DFT results

Crystal & Space group & System & expt. & Method & Remark & Result \\
\hline
SnSiO3 & P2/c, monoclinic & Bi_{Sn} center & - & the study of a defect in HSE06 (with r2SCAN's lattice and size correction) & - & defect's donor level by HSE06, below the conduction-band bottom 1.52 eV; defect's acceptor level by HSE06, above the valence-band top 2.36 eV; defect's deepest level by HSE06, from the nearer band edge 1.52 eV \\
(111)-oriented AlCu3 surface & P4/nmm, tetragonal & - & - & r²SCAN & - & work function 4.45 eV \\
Au5MnY3 & R-3, rhombohedral & - & - & r2SCAN+rVV10 & the magnetic order is undecided & net moment 0.46 μB/atom \\
Sr6CdZrB6O18 & R-3, rhombohedral & - & - & r²SCAN & - & net moment 0.00 μB/atom \\
Pd8Ca7GeTe8O48 & P3, trigonal & - & - & r2SCANh & - & energy of formation -1.41 eV/atom \\
Ga2Mg6La & P4/mmm, tetragonal & Be_{i} center & - & r²SCAN & - & binding energy of one added Be atom -1.78 eV; volume that one added Be atom takes up 16.5 Å³; change of the cell's net moment with one Be atom added 0.00 μB \\
monoclinic Dy2O3 & C2/m & - & Dy2O3 (Ia-3): band gap 5.0 eV & HSE06 & 4f levels left out & theoretical least direct gap 5.76 eV \\
(20-21)-oriented Co2SbSe surface & P-6m2, hexagonal & - & - & r2SCAN+rVV10 & - & surface energy 0.99 J/m2 \\
Mg3BN3 (magnesium boron nitride) & P4/mmm, tetragonal & Si_{N} center & - & the study of a defect (r2SCAN, against HSE06's band edges) & - & defect's formation energy in mid-gap, under the growth that favours it 4.17 eV; defect's formation energy in mid-gap on its cheapest site, under the growth that favours it 4.17 eV \\
VO(AsO4) (vanadyl arsenate) & P2_1/c, monoclinic & - & volume 11.92 Å³/atom (298 K, diffraction) & r²SCAN & - & volume 12.2 Å³/atom \\
ZrSi2-type hafnium disilicide & - & - & - & r²SCAN & - & net moment 0.00 μB/atom \\
MgCu2SiS4 & Pmn2_1, orthorhombic & - & - & r²SCAN & - & electron mass in the lightest direction 0.26 mₑ; electron mass in the heaviest direction 0.36 mₑ; electrons' distance to the next band at their edge 0.52 eV; electrons' least distance to the next band, among the states near their edge 0.38 eV; distance from the electrons' edge to the other spin's 0.00 eV; hole mass in the lightest direction 0.62 mₑ \\
Hf3LiS6 & P-31m, trigonal & - & - & rev-vdW-DF2 & - & volume 20.5 Å³/atom \\
RbSm2CuSe4 & Cmcm & - & volume 27.01 Å³/atom (diffraction) & r²SCAN & - & volume 27.5 Å³/atom \\
Gd3Si2O8Br & Ima2, orthorhombic & - & - & r²SCAN & - & flatness of the equilibrium shape 1.07; share of the equilibrium shape on its main form of face 34 %; mean surface energy of the equilibrium shape 1.03 J/m² \\
Zn7AuO16 & P-1, triclinic & - & - & r²SCAN & - & shear modulus 57 GPa; Young's modulus 152 GPa \\